With r2SCAN+rVV10, we obtain for Pb3SSe2 (space group C2/m) (+2.4% biaxial strain in the (001) plane) a computed band gap of 0.32 eV. Calculations on hexagonal GaInS2 (space group #187) (+1.5% biaxial strain in the (0001) plane) with DFT (LDA) yield a cell volume per atom of 23.3 Å³ per atom. With PET-OMat-S (machine-learned potential), we obtain for orthorhombic OsSb2 (space group #58) (+1% uniaxial strain along [100]) a cell volume per atom of 22.2 Å³ per atom. When unstrained OsSb2 (Pnnm) is measured, the volume is 21.26 Å³/atom (diffraction). Calculations on SnGe3Si2N8 (space group Pm) (+2.4% biaxial strain in the (001) plane) with DFT-PBE yield a strain-induced change in total energy of 10.88 meV/atom and a mean biaxial stress (tension positive) of 5.550 GPa. Calculations on rhombohedral ScGaO3 (space group #148) with B3LYP yield a computed minimum direct energy gap of 6.544 eV. With r2SCAN+D3(BJ), we obtain for a sheet of Sb2SeTe2 (+1.5% uniaxial strain along a shortest lattice vector, other dimensions held) (remark: doubtful) an E_vac − E_VBM of 5.15 eV. Calculations on phenacite-type Ge3N4 (+3% uniaxial strain along [0001]) with PBEsol0 yield a computed band gap of 3.98 eV. With DFT-PBE, we obtain for monoclinic Al4P3As (space group #8) (+1.2% biaxial strain in the (001) plane) a cell volume per atom of 21.8 Å³ per atom. Calculations on trigonal ZnHgSe2 (space group #156) (+1.6% biaxial strain in the (0001) plane, other dimensions held) with Stillinger-Weber (force field) yield a strain-induced change in total energy of 5.862 meV/atom and a mean biaxial stress (tension positive) of 2.246 GPa. Calculations on B7N2P3As2 (space group Imm2) with DFT-PBEsol yield a cell volume per atom of 10.4 Å³ per atom. With MACE-MPA-0 (machine-learned potential), we obtain for cubic Ni2Si (space group #225) a formation enthalpy of -0.40 eV atom⁻¹. Experiment gives Ni2Si (Pnma) a formation enthalpy of -144 kJ/mol (298 K). With DFT-PBE, we obtain for ZrHfO4 (space group P-4m2) (+3.6% uniaxial strain along [110]) an average transverse strain of -0.605 %. Calculations on tetragonal GeS2 (space group #122) (-1% biaxial strain in the (110) plane) with DFT-r2SCAN yield a computed band gap of 2.73 eV. In experiments on unstrained GeS2 (amorphous, glass), the optical gap is 3.2 eV (approximate). Calculations on orthorhombic Ga3PAs2 (space group #44) (-2.25% uniaxial strain along [001], other dimensions held) with DFT-PBE (remark: without LO-TO splitting) yield a top zone-centre optical mode of 351 cm-1. Calculations on a sheet of Pb2SSe with DFT-r2SCAN (remark: without LO-TO splitting) yield a top zone-centre optical mode of 252 cm-1. Calculations on monoclinic TiSc2SiO7 (space group #8) (+0.5% uniaxial strain along [100]) with rigid-ion Morse (force field) yield a cell volume per atom of 12.5 Å³ per atom. With GW (G0W0 from PBE), we obtain for trigonal CdAs2O6 (space group #162) a computed minimum direct energy gap of 4.406 eV. Calculations on CaCoO2 (space group P4/mmm) (+2% uniaxial strain along [100]) with rigid-ion Morse (force field) yield a strain-induced change in total energy of 2.626 meV/atom and a stress along the uniaxial loading direction (positive for tension) of 3.352 GPa. With DFT-r2SCAN, we obtain for Hf3Mo3Sn2 (space group R32) a cell volume per atom of 18.8 Å³ per atom. With PBE+D3, we obtain for Cu4NH (space group P-43m) (+2.4% biaxial strain in the (001) plane) a computed band gap of 0.00 eV. With SCAN, we obtain for GaPb3 (space group P63/mmc) (+3% biaxial strain in the (0001) plane) a cell volume per atom of 29.0 Å³ per atom. With DFT-PBE, we obtain for B2NP (space group P3m1) a lowest optical phonon frequency at Γ (imaginary shown as negative) of 274.9 cm-1. With DFT-PBEsol, we obtain for TiV3O8 (space group P2/m) (+0.5% biaxial strain in the (001) plane) a cell volume per atom of 9.9 Å³ per atom. With PET-OMat-S (machine-learned potential), we obtain for cubic In4As3P (space group #215) (+0.8% biaxial strain in the (001) plane) (remark: without LO-TO splitting) a top zone-centre optical mode of 276 cm-1.